{"formula": "V5Ca3O12", "sg": "Ia-3d, No. 230", "xc": "DFT-r2SCAN", "largest atomic moment [μB]": 1.69, "magnetisation [T]": 0.34, "lead of parallel spins over the best other order [meV per magnetic atom]": 23}
{"formula": "Ga7Cs", "sg": "R-3m, No. 166", "xc": "DFT-r2SCAN", "bulk modulus [GPa]": 44}
{"formula": "Ca4N2HBr", "sg": "R-3m, No. 166", "case": "(01-18) face", "xc": "DFT-r2SCAN", "surface energy [J/m2]": 0.6}
{"formula": "AgAl3As2Se2", "sg": "P-4m2", "case": "(001) surface", "xc": "the study of adsorption in HSE06+D4 (starting from r2SCAN+rVV10's structures)", "adsorption energy of S by HSE06+D4 [eV]": 0.82}
{"formula": "CoRa4O6", "sg": "R-3c, No. 167", "xc": "r2SCAN+rVV10", "density [g/cm³]": 8.94, "cohesive energy [eV/atom]": 4.87}
{"formula": "Sc4TeS2", "sg": "Cmcm, No. 63", "xc": "r2SCAN+rVV10", "formation energy [eV/atom]": -1.6}
{"formula": "ScBi3O6", "sg": "R-3, No. 148", "xc": "DFT-HSE06", "theoretical band gap [eV]": 3.1}
{"formula": "Rh3Ti4", "sg": "R-3, No. 148", "case": "(3-2-12) face", "xc": "DFT-r2SCAN", "work function [eV]": 4.3}
{"formula": "BaGaBO3F2", "sg": "P63/m, No. 176", "xc": "DFT-r2SCAN", "density [g/cm³]": 5.07, "energy above competing phases [meV/atom]": -21, "cohesive energy [eV/atom]": 5.69}
{"formula": "HfZr3C2", "sg": "P-3m1", "case": "dilute As solute", "xc": "DFT-r2SCAN", "heat of solution of As on C's site [eV]": -1.21, "heat of solution of As on C's site at saturation [eV]": 2.10, "change of volume by one atom of As on C's site [Å³]": 11.3}
{"formula": "Zr3Al3C5", "sg": "P63/mmc", "xc": "DFT-HSE06", "theoretical band gap [eV]": 0.0, "experiment": "band gap 0 eV (metallic, no gap)"}
{"formula": "In3AsS3", "sg": "Cm, No. 8", "xc": "DFT-HSE06", "theoretical least direct gap [eV]": 1.76, "theoretical band gap with spin-orbit coupling [eV]": 1.71}
{"formula": "C6H6O8N4F4", "sg": "P21/c, No. 14", "xc": "r2SCAN+rVV10", "magnetic moment [μB/atom]": 0.0}
{"formula": "Sr7Co6O19", "sg": "P2/c", "xc": "DFT-r2SCAN", "theoretical band gap [eV]": 0.3}
{"formula": "ordered Ga0.5Al0.5N", "sg": "P3m1, No. 156", "xc": "DFT-r2SCAN", "density [g/cm³]": 4.75, "energy above competing phases [meV/atom]": 8, "cohesive energy [eV/atom]": 5.14}
{"formula": "YbNaS2", "sg": "R-3m, No. 166", "case": "(10-17) face", "xc": "r2SCAN+rVV10", "surface energy [J/m2]": 0.7}
{"formula": "Zn2SeS", "sg": "P3m1", "xc": "r2SCAN+rVV10", "bulk modulus [GPa]": 73}
{"formula": "CrTbTeO6", "sg": "P-31c, No. 163", "case": "(10-12) face", "xc": "r2SCAN+rVV10", "remark": "about 0.9 eV less on a face of like energy; 4f levels left out", "semilocal electron affinity [eV]": 3.58, "semilocal ionisation energy [eV]": 6.32}
{"formula": "BiAsSe3", "sg": "R3m, No. 160", "case": "(0001) face", "xc": "r2SCAN+rVV10", "semilocal electron affinity [eV]": 5.08, "semilocal ionisation energy [eV]": 5.49}
{"formula": "TaZr3Si2", "sg": "Fmm2, No. 42", "xc": "r2SCAN+rVV10", "elongation of the equilibrium shape": 1, "flatness of the equilibrium shape": 1.07, "mean surface energy of the equilibrium shape [J/m²]": 2.49, "formation energy of a 5 nm particle [eV per atom]": -0.420, "sphericity of the equilibrium shape": 0.95}
{"formula": "Ca16Ge15O48C", "sg": "P-1, No. 2", "xc": "r2SCANh", "formation energy [eV/atom]": -2.4}
{"formula": "T2-Al2MgC2", "xc": "DFT-HSE06", "volume [Å³/atom]": 11, "experiment": "volume 11.49 Å³/atom (298 K, diffraction)"}
{"formula": "Al8Fe5", "sg": "I-43m, No. 217", "xc": "DFT-r2SCAN", "density [g/cm³]": 4.81, "energy above competing phases [meV/atom]": 46, "cohesive energy [eV/atom]": 4.21, "states at Fermi level [per eV per atom]": 0.39}
{"formula": "stannite ZnCu2SiTe4", "sg": "I-42m, No. 121", "xc": "r2SCAN+rVV10", "density [g/cm³]": 5.80, "energy above competing phases [meV/atom]": 11, "cohesive energy [eV/atom]": 3.30, "experiment": "density 5.77 g/cm³ (stannite, 300 K, X-ray)"}
{"formula": "Ni4MgAs2", "sg": "P42/mnm, No. 136", "case": "(211) face", "xc": "RPBE", "adsorption energy of H by RPBE [eV]": -0.43, "adsorption energy of CH3 by RPBE [eV]": 0.85, "adsorption energy of H less that of CH3 by RPBE [eV]": -1.28}
{"formula": "HfPtSi", "sg": "Pnma", "xc": "DFT (LDA)", "magnetic moment [μB/atom]": 0.0}
{"formula": "Sc3CO2", "sg": "Immm, No. 71", "xc": "DFT-r2SCAN", "volume [Å³/atom]": 12}
{"formula": "AlB2-type zirconium diboride", "sg": "P6/mmm, No. 191", "case": "Li in an interstitial position", "xc": "DFT-r2SCAN", "binding energy of one added Li atom [eV]": -5.69, "voltage for one added Li atom [V]": -5.69, "volume that one added Li atom takes up [Å³]": 10.0, "change of the cell's net moment with one Li atom added [μB]": 0.00}
{"formula": "hawleyite (cadmium(II) sulfide)", "case": "O in an interstitial position", "xc": "DFT-r2SCAN", "binding energy of one added O atom [eV]": -0.20, "volume that one added O atom takes up [Å³]": 11.5, "change of the cell's net moment with one O atom added [μB]": 0.00}
{"formula": "Mn2Pd7Sn3", "sg": "I4/mmm", "case": "(101) surface", "xc": "DFT-r2SCAN", "surface energy [J/m2]": 1.2}
{"formula": "calcium pyroantimonate", "sg": "Imma, No. 74", "xc": "DFT-r2SCAN", "formation energy [eV/atom]": -2.4}
{"formula": "GeIrO4", "sg": "Cmmm, No. 65", "xc": "DFT-r2SCAN", "shear modulus [GPa]": 117, "Young's modulus [GPa]": 306}